First-principles data

hybrid DFT (HSE06) run on Mg2O3V in C2/m finished: maximum atom-resolved spin moment = 2.546 μB
r2SCAN+SOC run on Ba2MnS6U in Fm-3m, uniaxially strained by +1% along [110] finished: maximum atom-resolved spin moment = 4.002 μB, largest absolute orbital contribution to an atom's magnetic moment = 0.432 μB
hybrid DFT (HSE06) run on Cs2I6U in P-3m1 finished: maximum atom-resolved spin moment = 2.014 μB
DFT (PBE) run on La3Ni2Pd2Zn4 in Immm finished: maximum atom-resolved spin moment = 0.000 μB
hybrid DFT (HSE06) run on MnSb4Se8 in R-3m (remark: doubtful: the run may have ended in a false, metastable or unconverged electronic or spin state) finished: maximum atom-resolved spin moment = 4.306 μB
DFT (PBEsol) run on Ta2VO6 in P42/mnm, +3% biaxial strain in the (001) plane (remark: not the ground state) finished: maximum atom-resolved spin moment = 2.139 μB, energy difference ΔE with respect to the unstrained lattice = 21.73 meV per atom, avg. in-plane stress (+ = tension) = 10.31 GPa
DFT (LDA) run on Cs2F6Mn in P-3m1, -2% biaxial strain parallel to (0001) finished: maximum atom-resolved spin moment = 2.628 μB, energy difference ΔE with respect to the unstrained lattice = 3.285 meV per atom, avg. in-plane stress (+ = tension) = -1.426 GPa
PBEsol+SOC run on AsMnRb in P4/nmm (remark: doubtful: this method may have relaxed the cell to another structure than the given one) finished: maximum atom-resolved spin moment = 3.341 μB, largest absolute orbital contribution to an atom's magnetic moment = 0.021 μB [expt.: ordered moment 4.05 μB (powder, for Mn, 10.6 K, neutron diffraction)]
hybrid DFT (HSE06) run on Sr2CrNbO6 in C2/m, spins alternating (010) planes finished: maximum atom-resolved spin moment = 2.765 μB
Hartree-Fock run on Ba2HO3V in Immm finished: maximum atom-resolved spin moment = 1.921 μB
PBEsol+SOC run on Rb2UBr6 in Fm-3m, +1.5% biaxial strain in the (001) plane finished: maximum atom-resolved spin moment = 1.659 μB, largest absolute orbital contribution to an atom's magnetic moment = 3.305 μB
hybrid DFT (HSE06) run on Ca3NiO6V in R-3c (remark: doubtful) finished: maximum atom-resolved spin moment = 1.674 μB